DFT results

V (P6/mmm) was studied in HSEsol, where its theoretical band gap equals 0.00 eV. Experimentally, V (Im-3m) has a band gap of 0 eV (a metal, no gap).
Within LAK, IrPtSi2 (Pmn21) is found to have a theoretical band gap of 0.00 eV.
MgHg₆Se₅Te₂ (R3m, no. 160) (under biaxial strain of -1.6% in the (0001) plane) was studied in HSE06, where its theoretical band gap equals 0.00 eV.
Within LDA, Sr2PtCu (R3m) is found to have a theoretical band gap of 0.00 eV.
ordered Ba₀.₅Sr₀.₅Ag₂ (Immm, no. 71) was studied in HISS, where its theoretical band gap equals 0.00 eV.
RbAgPo (P4/nmm, no. 129) was studied in M06-SX, where its theoretical band gap equals 0.74 eV.
Within HSE06, ZrSnSe3Te (P3m1) is found to have a theoretical band gap of 0.00 eV.
Within HSE06, ordered Ga₀.₅Al₀.₅N (R3̄m, no. 166) is found to have a theoretical band gap of 3.75 eV.
HgZn3SeTe3 (Pmm2) (+1.12% shear strain between [100] and [010]) was studied in r²SCAN, where its theoretical band gap equals 0.80 eV.
Within r2SCAN+SOC, LaPt₂CuSi₂ (P3̄m1, no. 164) (cell parameters taken from LaPt₂PdSi₂) is found to have a theoretical band gap of 0.00 eV.
Within HISS, La₂PtGa₃ (Imm2, no. 44) is found to have a theoretical band gap of 0.00 eV.
Within HISS, BaBO₃ (P1, no. 1) is found to have a theoretical band gap of 6.08 eV.